[r²SCAN] Sn2Ba6P (No. 14): heat of formation = -0.82 eV atom⁻¹
[vdW-DF3-opt2] cadmium antimonide (No. 61): heat of formation = -0.02 eV atom⁻¹ [experiment: formation enthalpy -14.4 kJ/mol (298 K)]
[PBE0] MoPt2-type Pt2V: heat of formation = -0.74 eV atom⁻¹ [experiment: formation enthalpy -111.6 kJ/mol (direct synthesis calorimetry at 1473 K)]
[r2SCAN+rVV10] BiPdBa3 (No. 11): heat of formation = -0.76 eV atom⁻¹
[r²SCAN] Sc3SiN (Cmcm): heat of formation = -1.24 eV atom⁻¹
[r2SCAN+U] Na5Ni6O12 (P1): heat of formation = -1.29 eV atom⁻¹
[revTPSS] half-Heusler titanium cobalt antimonide: heat of formation = -0.67 eV atom⁻¹
[r²SCAN] Mn2VTi3 (No. 123): heat of formation = -0.06 eV atom⁻¹
[r2SCAN+rVV10] Ba8SbP4 (No. 216): heat of formation = -1.11 eV atom⁻¹
[r2SCAN0] barium tetratitanate (No. 59): heat of formation = -3.43 eV atom⁻¹
[r²SCAN] BiBaF6 (No. 132): heat of formation = -2.94 eV atom⁻¹
[r²SCAN] Ga12FeMn (No. 6): heat of formation = 0.02 eV atom⁻¹
[r2SCAN+rVV10] C6H3ClN3S2Se2 (No. 19): heat of formation = 0.15 eV atom⁻¹
[PBE0] B33 PtHf: heat of formation = -1.27 eV atom⁻¹ [experiment: formation enthalpy -226 kJ/mol (experimental value quoted from Gachon et al.)]
[r2SCAN+rVV10] CoLa4Br5 (No. 12): heat of formation = -1.61 eV atom⁻¹
[PBE0] PtTe (No. 166): heat of formation = -0.44 eV atom⁻¹
[r²SCAN] SnTh3N3 (No. 12): heat of formation = -1.63 eV atom⁻¹
[r²SCAN] Pd4Sm4Si3 (No. 15): heat of formation = -0.94 eV atom⁻¹
[r2SCAN+U+rVV10] TiF2 (Pc): heat of formation = -3.04 eV atom⁻¹
[r2SCAN0] calcite-type vanadium borate: heat of formation = -2.94 eV atom⁻¹
[revTPSS] half-Heusler niobium iron antimonide: heat of formation = -0.35 eV atom⁻¹
[PBE0] V2C (Pbcn): heat of formation = -0.62 eV atom⁻¹ [experiment: V2C (phase not stated): formation enthalpy -147.28 kJ/mol (298 K)]
[r²SCAN] GaFeMn2 (No. 44): heat of formation = -0.13 eV atom⁻¹
[r2SCAN+rVV10] Sn0.938Rh0.062S (Pnma), random alloy (remark: The cell didn't keep the structure that is given, since its layers have bonded to each other (one Rh-S contact between them has closed from 3.23 to 2.38 Å), so its values are those of a distorted form): heat of formation = -0.48 eV atom⁻¹